DFT results

When PtPdSi$_{2}$ in No. 31 is calculated with PET-OMAD-S (machine-learned potential), the bulk elastic modulus is 173 GPa.

When Hg$_{4}$TeS$_{3}$ in No. 215 is calculated with PBEsol, the bulk elastic modulus is 54 GPa.

We ran PBE+D3(BJ) on SbNbSe$_{4}$ in No. 10 and found that its bulk elastic modulus is 39 GPa.

When InGe$_{2}$NbO$_{8}$ in No. 119 is calculated with SevenNet-l3i5+D3(BJ) (machine-learned potential), the bulk elastic modulus is 191 GPa.

We ran PET-OMat-S (machine-learned potential) on WMoIrCo$_{5}$ in No. 38 and found that its bulk elastic modulus is 255 GPa.

When Ga$_{4}$AlSbAs$_{4}$ in No. 8 is calculated with MACE-MPA-0 (machine-learned potential), the bulk elastic modulus is 60 GPa.

We ran PET-OMat-S (machine-learned potential) on CoNi$_{2}$Fe in No. 123 and found that its bulk elastic modulus is 188 GPa.

We ran MACE-MPA-0 (machine-learned potential) on AlTiO3 in R3c and found that its bulk elastic modulus is 197 GPa.

We ran GFN1-xTB (tight binding) on GaAl2PAs2 in Cm and found that its bulk elastic modulus is 65 GPa.

We ran MACE-MPA-0+D3(BJ) (machine-learned potential) on Y$_{3}$LuO$_{6}$ in No. 146 and found that its bulk elastic modulus is 144 GPa.

We ran MACE-MPA-0 (machine-learned potential) on HfTiC$_{2}$ in No. 123 and found that its bulk elastic modulus is 245 GPa.

When In3GaSb4 in P-43m is calculated with PBE, the bulk elastic modulus is 38 GPa.

We ran PBE on face-centered cubic scandium and found that its bulk elastic modulus is 52 GPa. In the lab, Sc (α, close-packed hexagonal, P63/mmc) shows a bulk modulus of 56.6 GPa (300 K).

We ran MACE-MPA-0 (machine-learned potential) on Al$_{2}$PAs in No. 31 and found that its bulk elastic modulus is 90 GPa.

When Sc4FeCo3Rh4 in P2/m is calculated with PET-OMat-S (machine-learned potential), the bulk elastic modulus is 131 GPa.

We ran PBEsol on LiAsSe$_{2}$ in No. 12 and found that its bulk elastic modulus is 30 GPa.

When MgCdO$_{2}$ in No. 123 is calculated with PET-MAD-S 1.6 (machine-learned potential), the bulk elastic modulus is 149 GPa.

When RuNiAl$_{2}$ in No. 123 is calculated with MACE-MPA-0 (machine-learned potential), the bulk elastic modulus is 176 GPa.

We ran SevenNet-l3i5 (machine-learned potential) on MoWMn$_{2}$Co$_{4}$P$_{4}$ in No. 6 and found that its bulk elastic modulus is 208 GPa.

When ScLaBiFeO$_{6}$ in No. 146 is calculated with MACE-MPA-0 (machine-learned potential) (remark: not the ground state), the bulk elastic modulus is 111 GPa.

We ran PET-OMAD-S (machine-learned potential) on WMoC in No. 156 and found that its bulk elastic modulus is 284 GPa.

We ran EAM (force field) on FeCoNi in No. 107 and found that its bulk elastic modulus is 155 GPa. As measured, FeCoNi (alloy, Fm-3m) has a bulk modulus of 177 GPa (from single-crystal sound velocities).

When ScGa$_{3}$O$_{6}$ in No. 146 is calculated with PBEsol, the bulk elastic modulus is 205 GPa.

We ran revPBE+D3 on MgCdZn2O4 in Pm and found that its bulk elastic modulus is 110 GPa.

When wurtzite aluminum nitride in No. 186 is calculated with r2SCAN, the bulk elastic modulus is 211 GPa. Measurements on it find a bulk modulus of 210 GPa (wurtzite, 300 K, adiabatic, derived from single-crystal stiffnesses).

We ran MACE-MPA-0+D3(BJ) (machine-learned potential) on MoSeTe in No. 186 and found that its bulk elastic modulus is 49 GPa.

We ran EAM (force field) on CoNi$_{4}$Cu in No. 8 and found that its bulk elastic modulus is 158 GPa.

When Ta$_{3}$NbC$_{4}$ in No. 12 is calculated with PET-MAD-S 1.6 (machine-learned potential), the bulk elastic modulus is 248 GPa.

We ran PBEsol on InAlO$_{3}$ in No. 161 and found that its bulk elastic modulus is 181 GPa.

When Li$_{12}$Cl$_{9}$IBr$_{2}$ in No. 12 is calculated with MACE-MPA-0 (machine-learned potential), the bulk elastic modulus is 31 GPa.

We ran PET-OMAD-S (machine-learned potential) on NbRuAl$_{2}$ in No. 119 and found that its bulk elastic modulus is 167 GPa.

When ZrIn$_{3}$N$_{4}$ in No. 221 is calculated with PET-MAD-S 1.6 (machine-learned potential), the bulk elastic modulus is 185 GPa.